Computed values

We ran DFT-PBEsol on Sr2Nb2O7 in C2/m (remark: without LO-TO splitting) and found that its top zone-centre optical mode is 852 cm⁻¹. As measured, Sr2Nb2O7 (Cmc21) has a highest zone-centre phonon of 864.9 cm⁻¹ (300 K, Raman scattering).

We ran DFT-PBEsol on KAsF6 in R-3 (remark: without LO-TO splitting) and found that its top zone-centre optical mode is 656 cm⁻¹. When it is measured, the highest zone-centre phonon is 703 cm⁻¹ (powder, infrared absorption).